Simulation summary

Within PET-MAD-S 1.6+D3(BJ) (machine-learned potential), Sr2MgZnP2F2 (space group P-4m2) (1 + 1 superlattice) is found to have an atomic volume of 18.5 Å3/atom.

Within PET-OMat-S (machine-learned potential), YCoFeSiGe (space group Pmn21) (superlattice period 2 + 2) is found to have an atomic volume of 15.4 Å3/atom.

MgPt2In intermetallic (space group P4/mmm) was studied in PBEsol, where its atomic volume equals 16.3 Å3/atom.

Co3Pt intermetallic (space group I4/mmm) was studied in LDA, where its atomic volume equals 11.4 Å3/atom.

LiLa2AuO2TeS (space group Pmm2) (superlattice period 1 + 1) was studied in r²SCAN, where its atomic volume equals 19.9 Å3/atom.

CoSnPb intermetallic (space group P4/nbm) (superlattice period 2 + 2) was studied in SevenNet-0 (machine-learned potential), where its atomic volume equals 20.1 Å3/atom.

Within PBEsol, EuCuSeF (space group P4/nmm) is found to have an atomic volume of 16.9 Å3/atom. Experimentally, it has a volume of 18.14 Å³/atom (diffraction).

Within r²SCAN, NiSiGe (space group P4/nmm) (superlattice period 1 + 1) is found to have an atomic volume of 14.1 Å3/atom.

Pd2Pt2NiCu3 (space group P4mm) (1 + 1 superlattice) was studied in EAM (force field), where its atomic volume equals 13.0 Å3/atom.

Within rev-vdW-DF2, TiPt2Se3S3 (space group R-3) (superlattice period 2 + 2) is found to have an atomic volume of 20.6 Å3/atom.

Y2Si3Ge3 (space group Amm2) (1 + 1 superlattice) was studied in r²SCAN, where its atomic volume equals 19.9 Å3/atom.

Within r²SCAN, A15 Nb3Si is found to have an atomic volume of 16.5 Å3/atom. Experimentally, Nb3Si (Pm-3m) has a volume of 18.79 Å³/atom (diffraction).

Rh2BiSbS2 (space group P21) (superlattice period 2 + 2) was studied in PBEsol, where its atomic volume equals 18.7 Å3/atom.

Within PET-OMat-S (machine-learned potential), Ba2Sr2Hg3Ga intermetallic (space group Pm) (superlattice period 2 + 2) is found to have an atomic volume of 35.7 Å3/atom.

RbAlAs (space group C2/m) was studied in HSE06, where its atomic volume equals 28.0 Å3/atom.

Within PET-OMat-S (machine-learned potential), NiPtAuZn intermetallic (space group P4/mmm) (superlattice period 1 + 1) is found to have an atomic volume of 14.5 Å3/atom.

Within PET-OMat-S (machine-learned potential), Na2SrSeS (space group P3m1) (superlattice period 1 + 1) is found to have an atomic volume of 26.7 Å3/atom.

InGaAl2Sb2As2 (space group P2) (superlattice period 1 + 1) was studied in PBEsol, where its atomic volume equals 21.6 Å3/atom.

Within PBEsol, Zr3Cu2In intermetallic (space group P4/mmm) is found to have an atomic volume of 18.2 Å3/atom.

Within PBEsol, TaTiMn4B2 (space group C2/m) (2 + 2 superlattice) is found to have an atomic volume of 10.5 Å3/atom.

Sc2SeSF2 (space group P4mm) (superlattice period 1 + 1) was studied in PBEsol, where its atomic volume equals 14.1 Å3/atom.

Within r²SCAN, AuCu2 intermetallic (space group Cmcm) is found to have an atomic volume of 13.6 Å3/atom.

Within PET-MAD-S 1.6 (machine-learned potential), HgAsP (space group Pbcm) (2 + 2 superlattice) (remark: doubtful: it relaxed to a cell whose proportions differ from the given one's by over 8%) is found to have an atomic volume of 24.6 Å3/atom.

Within PET-OMAD-S (machine-learned potential), NbPd4 intermetallic (space group I4/m) is found to have an atomic volume of 14.9 Å3/atom.